We ran MS2 on Hg7InS6Cl5 (#2) and found that its formation energy is -0.47 eV per atom.

We ran r2SCAN0 on tetragonal MgH2 and found that its volume is 9.9 Å³ per atom. In the lab, it shows a volume of 10.27 Å³/atom (diffraction).